Simulation summary

Formula, Space group, System, measured, Theory, Remark, Result
Zr3Ru6SnGe2, Immm, -, -, DFT (PBEsol), -, average volume per atom 15.4 Å³/atom
LuNi2Si2, I4/mmm, +1% uniaxial strain along [100], -, PET-OMat-S (machine-learned potential), -, "elastic strain energy 0.826 meV per atom; σ (uniaxial, tension positive) 1.839 GPa"
Ag₃In, "I4/mmm, #139", -, -, r²SCAN+rVV10, -, in-plane ρ0 × λ (⊥ c) 9.012 10⁻¹⁶ Ω m²; ρ0λ along c 8.834 10⁻¹⁶ Ω m²
NaAg₄Br₅, "I4/mmm, #139", "+1.6% (001) biaxial strain, out-of-plane dimension fixed", -, DFT (r2SCAN), -, elastic strain energy 3.237 meV per atom; mean in-plane stress (negative in compression) 1.252 GPa
BaPb₃S₄, "Cmmm, #65", "+1.6% strain along [010], no Poisson relaxation", -, DSH, -, calculated Eg 1.52 eV
NbCo₂Al₃, "P4/mmm, #123", -, -, DFT (r2SCAN), -, calculated Eg 0.00 eV
Ge4Se3S, Cm, -, -, PET-OMat-S (machine-learned potential), -, bulk modulus B0 12 GPa
TiZn5, P2/m, -, -, DFT (r2SCAN), -, unit-cell edge length a 3.911 angstrom; b 3.987 angstrom; lattice parameter c 5.888 angstrom; D_calc 7.183 g/cm³; mean nearest-neighbour (NN) spacing 2.634 angstrom; average distance from Ti to its 12 nearest neighbors 2.748 angstrom
Heusler Rh₂CuSn, "Fm3̄m, #225", -, volume = 14.51 Å³/atom (diffraction), HSEsol+SOC, -, average volume per atom 14.1 Å³/atom
Cu₃In₂Ge, "P6/mmm, #191", at the lattice parameters of Ni₃In₂Ge, -, DFT (PBEsol), -, lowest zone-center optical phonon frequency (negative if imaginary) 56.29 1/cm
CdY₂Ag, "P4/mmm, #123", -, -, WC, without LO-TO splitting, highest optical phonon frequency at Γ 157 1/cm
BaSc₂Zn₂, "Cmmm, #65", -, -, DFT (r2SCAN), without LO-TO splitting, highest optical phonon frequency at Γ 224 1/cm
TiSn₃O₈, "C222, #21", -, -, DFT (r2SCAN), -, Hill shear modulus 54.55 GPa; isotropic Young's modulus in the Voigt–Reuss–Hill (VRH) scheme 148.2 GPa; largest normal-mode wavenumber at the simulation cell's Brillouin-zone center 789.2 1/cm; excess enthalpy over a mechanical mixture of I41/amd TiO₂ and I41/amd SnO₂ 16.95 meV per atom; Poisson's ratio (Voigt–Reuss–Hill average) 0.359; longitudinal wave speed cL in a polycrystal 6.659 km s⁻¹
MgTe, "F4̄3m, #216", -2% axial strain in the [110] direction, -, DFT (PBEsol), -, lowest zone-center optical phonon frequency (negative if imaginary) 239.0 1/cm; average lattice thermal conductivity at 300 K 10.24 W m⁻¹ K⁻¹; Tr(κL)/3 at 300 K with zero isotopic mass variance 10.56 W m⁻¹ K⁻¹
In4SiGe3O14, R-3m, -, -, WC, doubtful: it includes the strain energy of another functional's geometry, E_form -1.90 eV per atom
TiNb2B6, R-3m, -, -, hybrid DFT (HSE06), -, single-crystal elastic constant C33 503.1 GPa; single-crystal elastic constant C44 266.4 GPa; Poisson's ratio (Voigt–Reuss–Hill average) 0.167; longitudinal wave speed cL in a polycrystal 10.15 km s⁻¹; transverse wave speed cT in a polycrystalline solid 6.417 km s⁻¹; ΘD (elastic) 1015 K
Ge₅S₄Se, "I4/mmm, #139", -, -, HISS, -, calculated min. direct gap 0.429 eV
RhCuTe₄, "P2/m, #10", +0.8% axial strain in the [100] direction, -, DFT (PBEsol), -, "average DOS within approximately ±0.2 eV of the Fermi level 0.446 states/eV per atom; elastic strain energy 0.317 meV per atom; σ (uniaxial, tension positive) 0.470 GPa"
BaMgCu₂Si₂, "P3̄m1, #164", -, -, DFT (r2SCAN), -, average volume per atom 19.5 Å³/atom
Ba₂MgAu, "P4/mmm, #123", -, -, DFT (r2SCAN), -, in-plane ρ0 × λ (⊥ c) 14.27 10⁻¹⁶ Ω m²; ρ0λ along c 15.61 10⁻¹⁶ Ω m²
CrSi2-type TaGe₂, -, applied [0001]–[11̄00] shear of +2.25%, "unstrained TaGe2 (C40, P6222): band gap = 0 eV (a metal, no gap)", PBEsol+SOC, -, calculated Eg 0.00 eV
Pd₃Al, "P6₃/mmc, #194", at the lattice parameters of Ag₃Al, -, hybrid DFT (HSE06), -, average DOS within approximately ±0.2 eV of the Fermi level 0.304 states/eV per atom
Sn₂NbS₃Se₃, "P3m1, #156", P = 2 GPa, -, DFT (LDA), -, calculated Eg 0.00 eV
Ni₂B, "P6₃/mmc, #194", at the lattice parameters of Pt₂B, -, hybrid DFT (HSE06), -, average DOS within approximately ±0.2 eV of the Fermi level 0.307 states/eV per atom